Within DFT-PBE, the (010) surface plane of CuAgCs2O2 (C2/m) (5.9 Å film) is found to have an ionization energy of 2.18 eV.
Within rev-vdW-DF2, MoTaSe2Te2 (P3m1) is found to have a DOS within ~0.4 eV of E_F of 0.451 states/eV per atom.
A neutral Ga interstitial in GaNb4Se8 (F-43m) (26-atom cell, from the pure elements) was studied in DFT-PBE, where its E_form equals 1.49 eV.
In6Te2SeS3 (Cm) was studied in HSE06@PBE, where its calculated energy gap equals 0.75 eV.
In the lab, bulk BiSbSe2Te (alloy, R-3m) shows a band gap of 0.16 eV (300 K, onset of infrared transmittance). Within PBE+D3(BJ), a sheet of BiSbSe2Te (R3m) (1 layer) is found to have a calculated E_g (direct) of 1.199 eV.
Within PBE+D3(BJ), a nanosheet of MoTiS4 (Cm) (2 layers) is found to have an average distance from each atom to its closest neighbor of 2.401 angstrom, a thickness d from the bottommost to the topmost atom of 8.937 angstrom and a mean interlayer d-spacing of 5.846 angstrom.
PbSnI4 (P2/m) was studied in SevenNet-l3i5+D3(BJ) (machine-learned potential), where its cell volume per atom equals 41.0 Å³ per atom.
A nanosheet of B2PN was studied in DFT-PBE, where its ionization energy equals 4.91 eV.
The (001) surface of Cu4TiS4 (I-42m) (5.3 Å film) was studied in DFT-PBE, where its CBM depth below vacuum equals 4.29 eV.
Experimentally, bulk Fe (Im-3m) has a band gap of 0 eV (a metal, no gap). The (110) surface of bcc Fe (Im-3m) (11.9 Å film) was studied in DFT-PBE, where its calculated energy gap equals 0.00 eV.
Within DFT-PBE, the (110) surface of Rh2CdPb3 (Fmm2) (5.0 Å film) is found to have an average distance from each atom to its closest neighbor of 2.697 angstrom, a film thickness (nucleus to nucleus) of 5.466 angstrom and a minimum interatomic distance of 2.650 angstrom.
Substitutional B on the C site (BC) (site 3 of 3) in W3Hf3C5 (Cm) (20% B) was studied in DFT-PBEsol, where its unit-cell parameter a equals 5.484 angstrom, its lattice parameter b equals 9.411 angstrom, its c equals 5.518 angstrom, its ⟨d_NN⟩ (dopant site, 6-fold coordination) equals 2.246 angstrom and its lattice volume change on a per-atom basis equals 1.972 %.